DFT results

compound, symmetry, case, method, remark, result, experiment
CuPt-ordered GaAlAs2, R3m, -, GW (G0W0@PBEsol), -, calculated lowest direct band-gap energy E_dir 1.197 eV, -
tetragonal FeGe2, P4/mmm, -, MACE-MPA-0 (machine-learned potential), -, incompressibility 138 GPa, -
orthorhombic BC2N, Pmm2, +4.5% uniaxial strain along [010], PBE, -, a 2.537 Å; lattice parameter b 2.682 Å; lattice parameter c 3.621 Å; ρ 3.291 g cm⁻³; average nearest-neighbour interatomic distance 1.548 Å; shortest C nearest-neighbour distance 1.525 Å, -
rhombohedral ordered Sc0.5In0.5N, R-3m, -, PET-OMat-S (machine-learned potential), without LO-TO splitting, highest optical phonon frequency at Γ 546 cm-1, -
monoclinic Ni3PtSi4, Pm, at 2.5 GPa, revPBE, -, density of states within about 0.2 eV of the Fermi energy 0.292 states/eV per atom, -
hexagonal GaInMn4O7, P63/mmc, -, PBE+U, -, a 3.439 Å; lattice parameter c 33.91 Å, -
monoclinic MgO4Sn3, Cm, -, PBE, -, "⟨dNN⟩ (Sn site, 4-fold coordination) 2.424 Å", -
Ba2Pd4PSb3, P4mm, on the lattice of Ba2Pd4PAs3, PW91, -, density of states within about 0.2 eV of the Fermi energy 0.386 states/eV per atom, -
TiGeO4, Cmmm, -, vdW-DF-cx, -, mean atomic volume 10.1 Å³ per atom, -
Cr3MoN2, Imm2, -, PBE, -, mean atomic volume 10.4 Å³ per atom, -
InGaAs2, Cm, +2.4% uniaxial strain along [010], PET-OMat-S+D3(BJ) (machine-learned potential), -, E(ε) − E(0) 3.609 meV/atom; uniaxial stress (tension positive) 1.843 GPa, -
hexagonal InGaO3, P63/mmc, -1.5% uniaxial strain along [0001], PBEsol, -, mean strain normal to the load axis 0.493 %, -
rhombohedral AsBrNaY, R3m, at 8 GPa, LDA, -, calculated lowest direct band-gap energy E_dir 1.669 eV, -
monoclinic S3Se4TeW4, Cm, +1.6% uniaxial strain along [010], rev-vdW-DF2, -, mean atomic volume 20.5 Å³ per atom, -
hexagonal AlC2Ti3, P63/mmc, "+1% biaxial strain in the (0001) plane, other dimensions held", PBEsol, -, average nearest-neighbour interatomic distance 2.229 Å; shortest C nearest-neighbour distance 2.071 Å; maximum first-shell bond length around carbon 2.192 Å, -
rhombohedral KLiO6Ta2, R3, -, SevenNet-0+D3(BJ) (machine-learned potential), -, lowest optical-branch frequency at the BZ center (negative for an imaginary mode) 69.46 cm-1, -
hexagonal SSeZr, P-6m2, -, optB88-vdW, -, ΔHf -1.44 eV/atom, -
RbO3Br, R3m, -, HSE06, -, calculated Eg 5.20 eV, -
tetragonal O2PbZn, P4mm, on the lattice of SnZnO2, r²SCAN+rVV10, -, calculated Eg 1.20 eV, -
monoclinic GeNa4O6Si, Cm, at 6 GPa, PBEsol0, -, calculated Eg 5.96 eV, -
orthorhombic BaFe2Te3, Cmcm, -, AM05, doubtful: it includes the strain energy of another functional's geometry, ΔHf -0.45 eV/atom, -
AgIn, P-3m1, +3% biaxial strain in the (0001) plane, AM05, "doubtful: the k-mesh, or the interpolation on it, may be too coarse", density of states within about 0.2 eV of the Fermi energy 0.362 states/eV per atom; mean Fermi speed 9.503 10⁵ m/s, -
Sb2Te3, R-3m, -3% biaxial strain in the (0001) plane, PBE+D2, -, calculated Eg 0.00 eV, "unstrained Sb2Te3 (rhombohedral, R-3m): band gap 0.3 eV"
tetragonal MoTa3, P4/mmm, -, EAM (force field), -, mean atomic volume 17.3 Å³ per atom, -
cubic GaLi3, Fm-3m, -, PET-OMat-S (machine-learned potential), -, incompressibility 27 GPa, -
orthorhombic AlAsGaP, Pmm2, -2.4% biaxial strain in the (010) plane, GFN1-xTB (tight binding), -, mean atomic volume 21.5 Å³ per atom, -
tetragonal PbTiO3, P4mm, -0.75% uniaxial strain along [110], PBE, -, calculated lowest direct band-gap energy E_dir 2.863 eV, -
tetragonal AlBi2O6Ti, P4/mmm, -, LAK, doubtful: it includes the strain energy of another functional's geometry, ΔHf -2.16 eV/atom, -
InGaSe2, -, sheet, PBE, doubtful, E_vac − E_CBM 4.57 eV, -
HfO2, P42/nmc, -, AM05, -, calculated Eg 4.64 eV, HfO2 (phase not stated): band gap 5.6 eV
TiCr3Al2C2, P3m1, -2.4% uniaxial strain along [11-20], PBEsol, -, mean strain normal to the load axis 0.508 %, -
cubic perovskite F3KZn, Pm-3m, -, PBEsol+D3(BJ), without LO-TO splitting, highest optical phonon frequency at Γ 443 cm-1, "highest zone-centre phonon 408.1 cm⁻¹ (single crystal, infrared reflectivity at room temperature)"